DFT results

1. C10H6Te2 (P-1), (001) in-plane biaxial strain of -3.6%: HSE06+D3 calculated smallest direct gap 2.787 eV
2. CsBaP (F-43m): RS-DDH calculated smallest direct gap 1.780 eV, median energy of the optical transitions 4.213 eV
3. Ca2Ga2O5 (Ima2): evGW0@r2SCAN calculated smallest direct gap 4.511 eV
4. C2H2N2S (Pnma), at 2 gigapascals: PBE0 calculated smallest direct gap 3.913 eV
5. ZnGeIn2O5 (P3m1): TASK calculated smallest direct gap 1.951 eV
6. Ba4SnGe3O12 (P1), -1% biaxial strain in the (001) plane: HSE06 hybrid DFT calculated smallest direct gap 4.720 eV, energy relative to the unstrained cell 1.402 meV/atom, mean in-plane stress, positive in tension -0.721 GPa
7. CdHgZn6Te8 (Cm), -1.5% uniaxial strain along [010]: r2SCAN meta-GGA calculated smallest direct gap 1.036 eV
8. Hf4TiS5Se5 (P3m1), +2% biaxial strain in the (0001) plane: r2SCANh calculated smallest direct gap 0.943 eV
9. La6SiC2I6 (C2/m): HSE06+D3(BJ) calculated smallest direct gap 0.897 eV
10. AgZnGaS3 (Cm), -1% biaxial strain in the (001) plane: mBJ calculated smallest direct gap 2.034 eV
11. In4GaN5 (I4/m), +1.6% uniaxial strain along [100], other dimensions held: DFT (PBEsol) (remark: doubtful: the gap is so narrow that the bands may be crossed or inverted) calculated smallest direct gap 0.844 eV [observed: Ga0.2In0.8N (alloy, P63mc): band gap = 0.98 eV (film, 10 K, photoluminescence)]
12. AlGaP2Te4Se4 (P1), uniaxial strain ε = +1% along [100]: GLLB-SC calculated smallest direct gap 1.616 eV